Ta$_{2}$O$_{5}$ (space group #65), +1% biaxial strain in the (001) plane / mBJ (remark: doubtful) / electron effective mass m* 0.55 m0
LaSb$_{2}$ (space group #64), -2.4% biaxial strain in the (001) plane / PBEsol / distance from antimony to the furthest atom in its first coordination sphere 3.488 Å / out-of-plane strain ε$_{⊥}$ for the (001) orientation 2.978 %
TaNbSe$_{5}$ (space group #38), at 1 GPa / PBEsol / density of states within about 0.2 eV of the Fermi energy 0.581 states/eV per atom
B$_{2}$NAs (space group #6) / PET-MAD-S 1.6 (machine-learned potential) (remark: doubtful: it relaxed to a cell whose proportions differ from the given one's by over 8%) / average volume per atom 10 Å^3/atom
ordered Sc$_{0.5}$Al$_{0.5}$N (space group #156) / vdW-DF2 / average volume per atom 13 Å^3/atom
LiGaS2 (space group P21), +3.6% uniaxial strain along [100] / PET-OMAD-S (machine-learned potential) / strain energy 4.420 meV/atom / uniaxial tensile stress (negative in compression) 1.965 GPa
ScCu$_{2}$InO$_{4}$ (space group #12), +0.75% uniaxial strain along [001] / PBEsol (remark: doubtful) / hole conductivity effective mass (directional harmonic mean) 3.871 m0
Co2NiSi6 (space group P-3m1) / r2SCAN / density of states within about 0.2 eV of the Fermi energy 0.209 states/eV per atom
Ag / PBE / K$_{0}$ 92 GPa [measured: bulk modulus = 101 GPa]
ordered Ta$_{0.5}$Nb$_{0.5}$O$_{2}$ (space group #47) / MACE-MPA-0 (machine-learned potential) / lowest optical-branch frequency at the BZ center (negative for an imaginary mode) 50.21 cm-1
ReMoO$_{6}$ (space group #65), -0.75% biaxial strain in the (100) plane / PET-MAD-S 1.6 (machine-learned potential) / average volume per atom 14 Å^3/atom
Sc$_{2}$AlP$_{3}$ (space group #187) / PBEsol / average volume per atom 18 Å^3/atom
ZrSi2N4 (space group R3m), on the lattice of GeSi2N4 / HSE06@PBE / computed smallest valence-to-conduction band gap at the same k-point 3.572 eV
zinc-blende CdS (space group #216) / PBE0@PBE / computed smallest valence-to-conduction band gap at the same k-point 2.611 eV [measured: band gap = 2.4 eV (sphalerite)]
δ′-Ti$_{2}$N / GFN1-xTB (tight binding) / average volume per atom 12 Å^3/atom [measured: volume = 12.58 Å³/atom (diffraction)]
W$_{3}$GaN (space group #221) / PBEsol / average volume per atom 14 Å^3/atom
AlB$_{4}$N$_{3}$P$_{2}$ (space group #8) / PBEsol / average volume per atom 9 Å^3/atom
Sr2BiNbO6 (space group P4/mmm) / SevenNet-l3i5 (machine-learned potential) / average volume per atom 16 Å^3/atom
L12 LaPb3 (space group Pm-3m) / AM05 / density of states within about 0.2 eV of the Fermi energy 0.645 states/eV per atom
PdNi6 (space group R-3), +1.5% shear strain between [1-100] and [0001] / MEAM (force field) / strain energy 0.562 meV/atom / stress in shear 1.042 GPa
Ba$_{4}$Zn$_{2}$AsPBi$_{2}$ (space group #8), +1.5% biaxial strain in the (001) plane / PBE / electron effective mass m* 0.56 m0
RbTlPtI$_{6}$ (space group #216) / PBEsol / ρ 6.237 g/cm3 / ⟨d$_{NN}$⟩ 2.934 Å / length of lattice vector a 10.99 Å / average nearest-neighbor distance at the 12-coordinate Tl site 3.886 Å
WMoSe4, sheet, +2.4% uniaxial strain along a shortest lattice vector, other dimensions held / HSE06@PBE / computed band gap 2.0 eV
GeTe, sheet, +0.5% biaxial strain in its plane / HSE03 / electron affinity (EA) 3.3 eV